First-principles data

iridarsenite (IrAs2) (P2_1/c, no. 14) by GGA-PBE => volume 18 Å³/atom; vs lab value: volume = 17.34 Å³/atom (diffraction)